Simulation summary

r2SCAN+SOC run on Cu₄SrSb₂ in #166, with the lattice vectors of SrCu₄As₂ finished: computed E_g = 0.00 eV
HSEsol run on Li₂RbCs₃P₂ in #6 finished: computed E_g = 1.52 eV
rVV10 run on AlCrSe₃ in #36 finished: computed E_g = 0.62 eV
SCAN run on Hg₂Cd₂SeTe₃ in #160 finished: computed E_g = 0.00 eV
mBEEF run on Rh3PdPt2O6 in C2/m finished: computed E_g = 0.00 eV
optPBE-vdW run on Ag₂LaSrAs₂ in #164, with the lattice vectors of SrLaAg₂Sb₂ finished: computed E_g = 0.00 eV
optB86b-vdW run on NbTe2IBr in P-1 finished: computed E_g = 0.32 eV
r2SCAN+rVV10+SOC run on TiSe₂ (titanium diselenide) in #166 finished: computed E_g = 0.00 eV [expt.: TiSe2 (1T, normal state (1x1x1), P-3m1): band gap = 0.08 eV (300 K, ARPES)]